First-principles data

trigonal SiGe (#164) was studied in PET-MAD-S 1.6 (machine-learned potential), where its volume equals 21.4 Å³ per atom.
Within DFT-PBEsol, wurtzite indium antimonide (#186) (+1.5% strain applied along the [1-100] axis) is found to have a volume of 34.9 Å³ per atom. Experimentally, unstrained InSb (F-43m) has a volume of 33.98 Å³/atom (diffraction).
CdZnSn2O6 (R3) (+0.75% biaxial strain in the (10-10) plane) was studied in SevenNet-l3i5 (machine-learned potential), where its volume equals 12.8 Å³ per atom.
Within MACE-MPA-0 (machine-learned potential), MgZn2O3 (P3m1) is found to have a volume of 12.3 Å³ per atom.